First-principles data

2H-zinc monosulfide, pressurized to 6 GPa by PET-OMat-S (machine-learned potential) => average volume per atom 18.8 Å³ per atom; vs observed: ZnS (P63mc) at ambient pressure: volume 19.81 Å³/atom (diffraction)
As1 Ga5 P4 (space group Imm2) by PET-OMat-S+D3(BJ) (machine-learned potential) => average volume per atom 20.7 Å³ per atom